First-principles data

Crystal  Space group  System  Method  Remark  Result  measured
MoS4V  P-6m2, no. 187  -  PBE+D3(BJ)  -  density ρ 4.514 g/cm3; mean nearest-neighbour (NN) spacing 2.372 Å; length of lattice vector a 3.146 Å; unit-cell edge length c 11.80 Å; ⟨d⟩ from the V site to its 6 NNs 2.346 Å  -
F4FeMg  Cmmm, no. 65  -2.25% uniaxial strain parallel to [001]  rSCAN  -  largest local magnetic moment (spin contribution) 3.727 μ_B; uniaxial stress (tension positive) -2.847 GPa  -
B3Li3MnO7  P-1, no. 2  -  PBE+U  -  length of lattice vector a 3.326 Å; b-axis length 8.716 Å; unit-cell edge length c 9.966 Å  -
AlGa3P4  P-43m  -1.5% biaxial strain in the (001) plane  DFT (PBEsol)  -  E(ε) − E(0) 4.183 meV/atom; average in-plane normal stress (+ tensile, − compressive) -2.164 GPa  -
Ba3SnTa2O9  P-3m1  -  DFT (LDA)  doubtful  electron effective mass m* 1.22 m0  -
In3N7Sc4  R-3m, no. 166  R-3m ordering, 14% unlike pairs  PET-MAD-S 1.6 (machine-learned potential)  -  atomic volume 11.8 Å^3/atom  -
GeSnSTe  P4/mmm  -  DFT (LDA)  -  atomic volume 25.1 Å^3/atom  -
ZrTi2N3  I4/mmm  -2% biaxial strain in the (001) plane  DFT (PBE)  -  atomic volume 10.3 Å^3/atom  -
GeNi2Si  P2_1/m, no. 11  -  MACE-MPA-0 (machine-learned potential)  -  formation enthalpy -0.41 eV/atom  -
C3Ta2W  C2/m, no. 12  -  DFT (PBEsol)  -  shortest bond length from C to its first coordination sphere 2.191 Å; maximum distance from C to its first-shell neighbors 2.222 Å  -
BiGeSbSe4  I-4m2, no. 119  -  PET-MAD-S 1.6 (machine-learned potential)  without LO-TO splitting  highest Γ-point phonon frequency 142 cm^-1  -
gamma-ClCu  -  -  GW (G0W0 from PBE)  -  calculated band gap Eg 1.45 eV  band gap 3.4 eV (4 K)
Ag7AuInSn  Pm, no. 6  -  DFT (r2SCAN)  -  shortest bond length from In to its first coordination sphere 2.983 Å; maximum distance from In to its first-shell neighbors 3.146 Å  -
GeNiPtSi  Pmc2_1, no. 26  -  DFT (PBEsol)  -  length of lattice vector a 3.514 Å; b-axis length 5.888 Å; unit-cell edge length c 5.408 Å; density ρ 10.52 g/cm3; mean nearest-neighbour (NN) spacing 2.340 Å  -
CdS2Zn  P3m1, no. 156  -  MS2  -  calculated band gap Eg 1.71 eV  -
AsBa2BiZn  Ima2, no. 46  -  HSE06@PBE  -  calculated band gap Eg 0.87 eV  -